DFT results

| formula | space group | system | theory | remark | result | experiment |
|---|---|---|---|---|---|---|
| As1 Nb2 P3 Ta2 | No. 25 | -2.4% uniaxial strain along [100] | r2SCAN meta-GGA | - | volume 16.1 Å³ per atom | - |
| Al2 B1 In2 N5 | No. 160 | at 6 GPa | DFT (PBE) | - | change in volume -3.438 % | - |
| Mo1 S4 Ti1 | No. 187 | - | PBE+D3(BJ) | - | elastic constant C44 11.75 GPa | - |
| HfSnSSe3 | P3m1 | - | PET-OMat-S+D3(BJ) (machine-learned potential) | - | elastic constant C44 12.98 GPa; Poisson's ratio (Hill average) 0.237 | - |
| ZrVS4 | P-6m2 | -0.5% biaxial strain in the (0001) plane | PBE+D3(BJ) | - | lattice constant a 3.340 Å; lattice constant c 11.73 Å; density 3.962 g/cm³; mean distance to the nearest neighbour 2.462 Å; shortest distance from Zr to its first shell of neighbours 2.524 Å; longest distance from Zr to its first shell of neighbours 2.524 Å | - |
| Co7 Ge6 Zr4 | No. 229 | +2.4% biaxial strain in the (111) plane | DFT (PBE) | - | density of states within about 0.4 eV of the Fermi level 0.582 states/eV per atom; energy relative to the unstrained cell 17.35 meV/atom; mean in-plane stress, positive in tension 7.614 GPa | - |
| ilmenite-type manganese metagermanate | No. 148 | - | r2SCAN meta-GGA | - | largest spin moment on one atom 4.507 μB | ordered moment 4.6 μB (for Mn, at 4.2 K, by neutron diffraction, on a powder) |
| Al2 Ga1 Sb4 Ti1 | No. 115 | - | DFT (PBE) | - | energy of formation -0.04 eV per atom | - |
| AgCrO2 | R-3m | on the lattice of NaCrO2 | DFT (PBE) | - | net moment 0.75 μB per atom | - |
| RhIr3O8 | Cmmm | - | MS2 | - | theoretical band gap 0.00 eV | - |
| Ge3 Si2 Sn1 | No. 8 | Cm order | r2SCAN meta-GGA | - | energy of formation 0.06 eV per atom | - |
| HfVS2Se2 | - | sheet | DFT (PBEsol) | - | net moment 0.18 μB per atom | - |
| As1 Li2 O12 Sb1 Sr6 | No. 148 | -1.6% biaxial strain in the (11-20) plane | DFT (PBEsol) | - | energy relative to the unstrained cell 4.376 meV/atom; mean in-plane stress, positive in tension -3.386 GPa | - |
| Ge1 Ir3 Si2 Ti3 | No. 174 | - | MACE-MPA-0 (machine-learned potential) | - | elastic constant C44 105.0 GPa | - |
| ordered Ge0.5Si0.5O2 | No. 82 | -3% uniaxial strain along [100], other dimensions held | DFT (PBE) | - | mean electron mass 0.55 electron masses | - |
| Au | Im-3m | - | DFT-LDA | - | density of states within about 0.2 eV of the Fermi level 0.275 states/eV per atom; mean Fermi velocity 14.25 10⁵ m/s | - |
| Mn2 Nb1 O8 Ti1 | No. 65 | on the lattice of TiV2NbO8 | r2SCAN meta-GGA | - | density of states within about 0.4 eV of the Fermi level 0.200 states/eV per atom; spin polarisation near the Fermi level 95.78 % | - |
| In4AlSb5 | Imm2 | - | DFT (PBEsol) | without LO-TO splitting | top optical phonon 297 cm⁻¹ | - |
| Cu1 H2 Na1 S2 | No. 49 | -1% biaxial strain in the (010) plane | PET-OMat-S+D3(BJ) (machine-learned potential) | doubtful: it relaxed to a cell whose proportions differ from the given one's by over 8% | energy relative to the unstrained cell 0.346 meV/atom; mean in-plane stress, positive in tension -0.383 GPa | - |
| tetragonal perovskite barium metatitanate | - | -3% uniaxial strain along [001] | GLLB-SC | - | theoretical band gap 3.75 eV | BaTiO3 (P4mm): band gap 3.3 eV (n-type) |
| ordered In0.5Ga1.5O3 | No. 146 | +3% biaxial strain in the (0001) plane, other dimensions held | HSE06@PBE | - | theoretical smallest direct gap 3.539 eV | In0.5Ga1.5O3 (alloy, monoclinic beta-Ga2O3 type (dominant), C2/m): band gap 4.55 eV (film) |
| B2 Ga1 In1 N4 | No. 111 | - | PBE+D2 | doubtful: it includes the strain energy of another functional's geometry | energy of formation -0.26 eV per atom | - |
| Hg1 In5 | No. 187 | - | r2SCAN meta-GGA | - | volume 26.2 Å³ per atom | - |
| Pd1 S4 Zr1 | No. 10 | +2.4% biaxial strain in the (100) plane | rVV10 | - | energy relative to the unstrained cell 8.961 meV/atom; mean in-plane stress, positive in tension 2.700 GPa | - |